DFT results

compound	symmetry	case	theory	remark	atomic volume [Å^3/atom]	observed
Ru6Ga5P	#71	-	HSE06 hybrid DFT	-	13.1	-
RhZn13	C2/m	-	HSEsol	-	14.2	-
Ca2Ti2As2OCl2	I4/mmm	-0.75% biaxial strain in the (001) plane	PET-OMat-S (machine-learned potential)	-	19.3	-
ZrSn2S6	#162	P-31m-type order, 67% pairs of dissimilar atoms	rev-vdW-DF2	-	23.3	-
Nb4VRu5	#123	-	SevenNet-l3i5 (machine-learned potential)	-	15.7	-
GdSH	#129	-	SevenNet-0 (machine-learned potential)	-	16.1	-
ordered ZnSe0.8Te0.2	#71	-	PET-OMat-S (machine-learned potential)	-	20.4	-
Ti2Sn	P63/mmc	-1.5% uniaxial strain along [11-20]	HSE06 hybrid DFT	-	17.8	unstrained Ti2Sn (P63/mmc): volume 17.81 Å³/atom (diffraction)
RuNi2Ge4	#166	-	PET-OMat-S (machine-learned potential)	-	15.3	-
Li2Pb2Se3	#12	-	DFT-LDA	-	23.4	-
PdAu	#74	-	r2SCAN meta-GGA	-	16.2	-
Pd6BBi2	#225	-	rev-vdW-DF2	-	16.6	-
W2Ta3Ni	#123	-	EAM (force field)	-	16.1	-
Nb5Mo3	#123	-2.4% uniaxial strain parallel to [001]	DFT (PBEsol)	-	16.4	-
Cu4MgCd3Bi4	#215	-	vdW-DF3-opt1	-	21.9	-
C15 UAl2	-	-	r2SCAN meta-GGA	doubtful	19.1	-